Computed values

CsGeI2Br in Pmmm, under biaxial strain of +1% in the (001) plane / GGA-PBE / lowest optical phonon at the zone centre (negative if imaginary) -123.0 cm⁻¹
Ti3AlSi in Pm-3m / r²SCAN / density of states within about 0.2 eV of the Fermi level 0.781 states/eV per atom
YScN2 in P-3m1 / GGA-PBEsol / formation energy -1.94 eV per atom
TaVSe5 in I4mm, under 0.5 GPa / GGA-PBE / density of states within about 0.2 eV of the Fermi level 0.591 states/eV per atom / spin polarisation near the Fermi level 27.35 %
wurtzite InP in P63mc, [0001] axis strained by +2%, remaining dimensions unchanged / PET-MAD-S 1.6 (machine-learned potential) / energy relative to the unstrained cell 4.000 meV/atom / uniaxial stress, positive in tension 2.487 GPa
AgInTe2 in R3m / MACE-MPA-0 (machine-learned potential) / formation energy -0.27 eV per atom; vs measured: AgInTe2 (I-42d): formation enthalpy -115.1 kJ/mol (powder, 298 K, solid-state EMF at 420-489 K)
Mn3ZnSSe3 in Pm / PET-OMat-S (machine-learned potential) / volume 24.5 Å³ per atom
ordered Sc0.75In0.25N in R-3m, [1-100] axis strained uniaxially by -0.75% / WC / volume 11.6 Å³ per atom
Sc2InN3 in Immm, [100] axis strained uniaxially by -3.6% / SevenNet-l3i5 (machine-learned potential) / energy relative to the unstrained cell 15.20 meV/atom / uniaxial stress, positive in tension -11.41 GPa
Pb2MgFeO4 in Pmmm / r²SCAN / magnetic moment 0.44 μB per atom
Ni2HfTiO6 in R3, under biaxial strain of +1.6% in the (0001) plane, other dimensions fixed / GGA-PBEsol / largest spin moment on one atom 1.531 μB
TiCoGe in P-62m / GGA-PBE / largest spin moment on one atom 0.246 μB